DFT results

Ni2AuGa (P4/mmm) / SevenNet-0 (machine-learned potential) / formation energy per atom -0.18 eV per atom
InGa₂ (I4/mmm) / HSE06 hybrid DFT / electronic density of states near the Fermi level (within about 0.2 eV) 0.305 states/eV per atom / average Fermi velocity 13.29 10⁵ m/s
LaCu (R3̄m) / HSE06 hybrid DFT / electronic density of states near the Fermi level (within about 0.2 eV) 1.088 states/eV per atom
Ga3PNSb (Cm) / DFT (PBEsol) / formation energy per atom -0.04 eV per atom
HfSc3Ta4Ga4 (I4mm), -3% uniaxial strain along [100] / DFT-LDA / electronic density of states near the Fermi level (within about 0.4 eV) 0.782 states/eV per atom
L12 MnNi₃ (Pm3̄m), -2% [110] uniaxial strain / optB88-vdW / cell volume per atom 11.1 Å3/atom; vs experiment: unstrained MnNi3 (Pm-3m): volume = 11.60 Å³/atom (diffraction)
Cd₂ZnTe₃ (Cmc2₁) / r2SCAN meta-GGA / cell volume per atom 32.9 Å3/atom
AlB₄N₅ (R3m), -0.5% equibiaxial strain in (0001) / r2SCAN+rVV10 / calculated lowest direct band-gap energy E_dir 4.555 eV
CaPd₃B (P4mm), +4.5% [001]/[110] shear strain / r2SCAN meta-GGA / lowest Γ-point phonon frequency excluding acoustic modes (imaginary reported as negative) 109.7 cm-1
Ga3AlN2P2 (Cmm2) / optB88-vdW / cell volume per atom 16.1 Å3/atom
Pd₃Rh (Pm3̄m) / HSE06 hybrid DFT (remark: doubtful) / average Fermi velocity 3.049 10⁵ m/s
Ra₂YMoO₆ (Fm3̄m), -0.75% equibiaxial strain in (001) / r2SCAN meta-GGA / cell volume per atom 15.1 Å3/atom